Compound & Symmetry & Method & Rigidity modulus [GPa] & Young's modulus [GPa] & experimental value \\
\hline
scandium trialuminide & R$\bar{3}$m & r²SCAN & 74 & 176 & ScAl3 (Pm-3m): shear modulus 68.4 GPa (polycrystal, ultrasonic pulse echo), Young's modulus 164.2 GPa (polycrystal, ultrasonic pulse echo) \\